Calculated properties

Cs4KCuO2Te (P4/mmm), on the lattice of Cs4KCuO2Se / DFT-r2SCAN / incompressibility: 25 GPa
GaMn$_{2}$Ti (Fm$\bar{3}$m), on the lattice of TiRu2Ga / SevenNet-0 (machine-learned potential) / incompressibility: 80 GPa
AgSbTe2 (Cmmm), on the lattice of AuSbTe2 / DFT-r2SCAN / incompressibility: 65 GPa [experiment: AgSbTe2 (rocksalt (B1), disordered Ag/Sb, Fm-3m): bulk modulus = 45 GPa (powder, 300 K, high-pressure X-ray diffraction)]
Ni$_{7}$Rh$_{2}$ (Fmmm) / DFT-r2SCAN / incompressibility: 224 GPa
MoAg$_{2}$Te$_{4}$ (I$\bar{4}$2m) / rev-vdW-DF2 / incompressibility: 23 GPa
CePd2In (Fm-3m) / optPBE-vdW (remark: doubtful: the cell is unstable against strain in DFT) / incompressibility: 93 GPa
Co$_{3}$ZrTi$_{2}$ (P4/mmm) / DFT-PBEsol / incompressibility: 184 GPa
PdAuSb2 (P-3m1), at 2 GPa / SevenNet-l3i5 (machine-learned potential) / incompressibility: 99 GPa